MgY$_2$GeO$_6$ (space group P4/mmm) by B3LYP → calculated minimum direct band gap 4.959 eV
MnTi3O7 (space group P21/m) by PBE+U → total magnetic moment per atom 0.00 μB/atom
HfSn$_3$S$_8$, atomically thin sheet by HSE06@PBE → VBM depth below vacuum 7.23 eV
TlAlSe$_2$ (space group I4/mcm), +0.75% biaxial strain in the (100) plane by DFT-LDA → energy relative to the unstrained structure 0.649 meV/atom, average in-plane stress (σ$_{xx}$ + σ$_{yy}$)/2 (tensile > 0) 0.628 GPa
Sr2ZrRuO6 (space group I4/m), +1.5% biaxial strain in the (001) plane by r²SCAN → density of states within about 0.2 eV of the Fermi energy 0.279 states/eV per atom, degree of spin polarisation around E$_F$ -100 %, largest atomic spin magnetic moment 1.466 Bohr magnetons, energy relative to the unstrained structure 5.382 meV/atom, average in-plane stress (σ$_{xx}$ + σ$_{yy}$)/2 (tensile > 0) 4.637 GPa
AuSn$_3$ (space group Pm$\bar{3}$m) by GGA-PBEsol → lowest optical phonon frequency at Γ (imaginary shown as negative) 40.86 cm-1
MoCrB$_8$ (space group C2/m) by GGA-PBE → unit-cell parameter a 7.464 angstrom, b-axis length 2.912 angstrom, unit cell dimension c 7.441 angstrom, ρ 4.865 g cm⁻³, mean nearest-neighbor separation 1.832 angstrom, lattice angle β of the conventional cell 98.29 degrees
CaFCl (space group P4/nmm), -0.75% biaxial strain in the (001) plane by r²SCAN+D3(BJ) → atomic volume 16.8 Å^3/atom; vs observed: unstrained CaFCl (P4/nmm): volume 17.23 Å³/atom (diffraction)